kesterite Ag2ZnSnS4, at a pressure of 8 GPa; LC-ωPBE; theoretical minimum direct band gap 6.878 eV
Co3Ga2B2 (space group Cmmm), on the lattice of Co3Al2B2; r²SCAN; density of electronic states g(E) within roughly 0.2 eV on either side of the Fermi level 0.604 states/eV per atom
trigonal ordered ZrS0.5Se0.5Te (space group P3m1, no. 156), at a pressure of 1.5 GPa; r²SCAN+D3(BJ); lattice parameter a 3.818 Å; c lattice constant 12.50 Å; density 5.776 g/cm^3; average nearest-neighbour interatomic distance 2.705 Å; shortest Te–X distance (X in the first shell) 2.892 Å; distance from tellurium to the furthest atom in its first coordination sphere 2.902 Å
trigonal Hf4SnS6Se4 (space group P3m1, no. 156); optB88-vdW (remark: doubtful: it includes the strain energy of another functional's geometry); ΔEf -1.39 eV/atom
tetragonal Fe2CuAl3 (space group P4/mmm, no. 123), uniaxial ε_[110] = +1.5%, ε⊥ = 0; GGA-PBEsol; magnetic moment 0.06 μB/atom
rutile SnO2 (space group P42/mnm), -3.6% biaxial strain in the (100) plane; GGA-PBEsol; cell volume per atom 11.9 Å3/atom [measured: unstrained SnO2 (P42/mnm): volume = 11.92 Å³/atom (diffraction)]
wurtzite BP (space group P63mc), +1.6% uniaxial strain along [0001]; GGA-PBEsol; cell volume per atom 11.7 Å3/atom [measured: unstrained BP (F-43m): volume = 11.77 Å³/atom (diffraction)]
Ba3Zn3AsP2H3 (space group R3); r²SCAN; CBM effective mass 0.21 m_0
LaGaSe2 (space group P21); HSE; theoretical bandgap 1.06 eV
trigonal Pb5SnS6 (space group P-3m1, no. 164); LDA (remark: doubtful: the gap is so narrow that the bands may be crossed or inverted); theoretical minimum direct band gap 0.128 eV
orthorhombic TiTaRu2 (space group Cmcm, no. 63); HISS; theoretical bandgap 0.00 eV
NaInSiO4 (space group I-4); SevenNet-l3i5+D3(BJ) (machine-learned potential); cell volume per atom 15.2 Å3/atom
monoclinic BiSbAlS4Br (space group Cm, no. 8), under biaxial strain of -2.4% in the (001) plane; B1WC; theoretical minimum direct band gap 2.470 eV
Y2Ir2Ga (space group Immm); HSE; density of electronic states g(E) within roughly 0.2 eV on either side of the Fermi level 0.350 states/eV per atom
orthorhombic YNi4Sn (space group Cmmm, no. 65); GGA-PBEsol; density of electronic states g(E) within roughly 0.2 eV on either side of the Fermi level 0.766 states/eV per atom; arithmetic mean of the Voigt and Reuss shear moduli 67.68 GPa; modulus of elasticity (Hill average) 176.6 GPa; Hill-averaged Poisson ratio 0.305; polycrystalline P-wave velocity 5.391 km s⁻¹; transverse elastic wave velocity in the polycrystal 2.856 km s⁻¹
monoclinic ordered CdSiP1.5As0.5 (space group C2, no. 5); PBEsol0; theoretical minimum direct band gap 2.477 eV
CdP2 (space group Pna21), -2.4% biaxial strain in the (001) plane; M05-2X; theoretical bandgap 3.92 eV [measured: unstrained CdP2 (phase not stated): band gap = 2.02 eV]
monoclinic CdPbC4N4S4 (space group C2, no. 5); HSE; cell volume per atom 22.2 Å3/atom
tetragonal SrGaP (space group P4/nmm, no. 129); SevenNet-l3i5 (machine-learned potential); ΔEf -0.70 eV/atom
tetragonal BSi2As (space group I-42d, no. 122), under biaxial strain of -1.5% in the (001) plane; r²SCAN; cell volume per atom 15.9 Å3/atom
SnCd3S2Se2 (space group R3m); AM05; density of electronic states g(E) within roughly 0.2 eV on either side of the Fermi level 0.115 states/eV per atom
trigonal Hf2SnO6 (space group P-31m, no. 162); WC; ΔEf -2.84 eV/atom
hexagonal TiRhSn (space group P63/mmc, no. 194), using the TiRhGe cell parameters; GGA-PBEsol; theoretical bandgap 0.00 eV
InAl2P2N (space group Imm2); GGA-PBEsol; theoretical minimum direct band gap 0.846 eV
monoclinic Y2ScCu3O6 (space group C2/m, no. 12); r²SCAN+D3(BJ) (remark: doubtful: it includes the strain energy of another functional's geometry); ΔEf -2.59 eV/atom
cubic ordered BaZr0.5Ti0.5O3 (space group Fm-3m, no. 225); r²SCAN; cell volume per atom 13.7 Å3/atom
monoclinic ordered K0.5Na0.5TlBr2 (space group P2/m, no. 10); HSE; theoretical minimum direct band gap 3.896 eV
Sn3TeSeI2 (space group Cm); GGA-PBEsol; cell volume per atom 34.6 Å3/atom
rhombohedral WV2C2 (space group R-3m, no. 166); HSE; density of electronic states g(E) within roughly 0.2 eV on either side of the Fermi level 0.561 states/eV per atom
GaAl5N6 (space group P31m); B3LYP; theoretical bandgap 5.74 eV
monoclinic Y2Ge2O7 (space group C2/m, no. 12), +2% biaxial strain in (001), no Poisson relaxation; CHGNet 0.3.0+D3(BJ) (machine-learned potential); frequency of the lowest Γ-point optical mode (negative values denote imaginary frequencies) 63.57 cm-1
LiZrRuP (space group F-43m); PET-OMAD-S (machine-learned potential); arithmetic mean of the Voigt and Reuss shear moduli 53.10 GPa; modulus of elasticity (Hill average) 143.1 GPa; elastic tensor component C11 199.0 GPa; elastic tensor component C12 134.5 GPa; elastic tensor component C44 74.17 GPa; Hill-averaged Poisson ratio 0.347